{"formula": "InGa3O6 (indium gallium oxide)", "sg": "R3", "xc": "DFT-r2SCAN", "volume [Å³/atom]": 10.4}
{"formula": "CuPd3O4 (copper palladium oxide)", "sg": "Pnnm", "xc": "r²SCAN+rVV10", "volume [Å³/atom]": 11.9}
{"formula": "CrB-type scandium monosilicide", "sg": "Cmcm", "xc": "DFT-r2SCAN", "volume [Å³/atom]": 18.1}
{"formula": "Cs4Ge4O6SeS3", "sg": "R3m", "xc": "DFT-HSE06", "volume [Å³/atom]": 31.4}
{"formula": "half-Heusler ScPtSb", "xc": "DFT-r2SCAN", "volume [Å³/atom]": 21.4}
{"formula": "CdInAsS", "sg": "R3m", "xc": "HSE06+D3", "volume [Å³/atom]": 26.0}
{"formula": "Ba6Y17InO32", "sg": "Pm", "xc": "r²SCAN+rVV10", "volume [Å³/atom]": 15.2}
{"formula": "ScZrNb2N4", "sg": "R-3m", "xc": "DFT-r2SCAN", "volume [Å³/atom]": 11.1}
{"formula": "YCrO4F", "sg": "C2/m", "xc": "DFT-r2SCAN", "volume [Å³/atom]": 14.9}
{"formula": "BiSn2O6 (bismuth tin oxide)", "sg": "P4_2/mnm", "xc": "r²SCAN+rVV10", "volume [Å³/atom]": 13.1}
{"formula": "hexagonal close-packed zirconium", "xc": "r²SCAN+D4", "volume [Å³/atom]": 23.4, "observed": "volume = 23.28 Å³/atom (diffraction)"}
{"formula": "SrTi3N4", "sg": "R-3m", "xc": "DFT-r2SCAN", "volume [Å³/atom]": 10.9}
{"formula": "LaBiTh2O4 (lanthanum bismuth thorium oxide)", "sg": "P4/nmm", "xc": "DFT-HSE06", "volume [Å³/atom]": 19.0}
{"formula": "Bi2TeF4", "sg": "R-3m", "xc": "DFT-r2SCAN", "volume [Å³/atom]": 16.9}
{"formula": "Nd2LuGa5O12 (neodymium lutetium gallium oxide)", "sg": "I4_122", "xc": "DFT-r2SCAN", "volume [Å³/atom]": 12.0}
{"formula": "CdZn3Sb8O16", "sg": "C2", "xc": "r²SCAN+rVV10", "volume [Å³/atom]": 15.7}
{"formula": "Na5C4S2", "sg": "Immm", "xc": "DFT-r2SCAN", "volume [Å³/atom]": 17.4}
{"formula": "PbCu2SiTe4", "sg": "I-42m", "xc": "DFT-r2SCAN", "volume [Å³/atom]": 30.0}
{"formula": "TaNb6Al", "sg": "Pm-3", "xc": "DFT-r2SCAN", "volume [Å³/atom]": 17.9}
{"formula": "MgHf3N (magnesium hafnium nitride)", "sg": "Pm-3m", "xc": "DFT-r2SCAN", "volume [Å³/atom]": 17.7}
{"formula": "CuGaTeS", "sg": "Cc", "xc": "DFT-r2SCAN", "volume [Å³/atom]": 22.6}
{"formula": "Ba2PdV2O8", "sg": "C2/m", "xc": "DFT-r2SCAN", "volume [Å³/atom]": 17.5}
{"formula": "YZn5", "sg": "P6/mmm", "xc": "DFT-r2SCAN", "volume [Å³/atom]": 16.6, "observed": "volume = 17.00 Å³/atom (diffraction)"}
{"formula": "BiNOF6", "sg": "P-1", "xc": "r²SCAN+rVV10", "volume [Å³/atom]": 14.2}
{"formula": "TlPb2BiSe4 (thallium lead bismuth selenide)", "sg": "R-3m", "xc": "HSE06+D3", "volume [Å³/atom]": 28.4}
{"formula": "Cu4Co3AlO8 (copper cobalt aluminum oxide)", "sg": "P6_3/mmc", "xc": "r²SCAN+U", "volume [Å³/atom]": 9.9}
{"formula": "W3B5 (tungsten boride)", "sg": "P-62m", "xc": "DFT-r2SCAN", "volume [Å³/atom]": 9.3}
{"formula": "rhombohedral yttrium oxide fluoride", "sg": "R-3m", "xc": "r²SCAN+rVV10", "volume [Å³/atom]": 13.0, "observed": "volume = 13.10 Å³/atom (diffraction)"}
{"formula": "YCo2B2 (yttrium cobalt boride)", "sg": "I4/mmm", "xc": "DFT-PBEsol", "volume [Å³/atom]": 11.4, "observed": "volume = 11.84 Å³/atom (diffraction)"}
{"formula": "magnesium gallium sulfide", "sg": "Fd-3m", "xc": "r²SCAN+rVV10", "volume [Å³/atom]": 19.3, "observed": "MgGa2S4 (C2/c): volume = 20.81 Å³/atom (diffraction)"}
{"formula": "Y2CTe", "sg": "R-3m", "xc": "r²SCAN+rVV10", "volume [Å³/atom]": 22.2}
{"formula": "C4H4BBr", "sg": "P21212", "xc": "r²SCAN+D4", "volume [Å³/atom]": 13.9}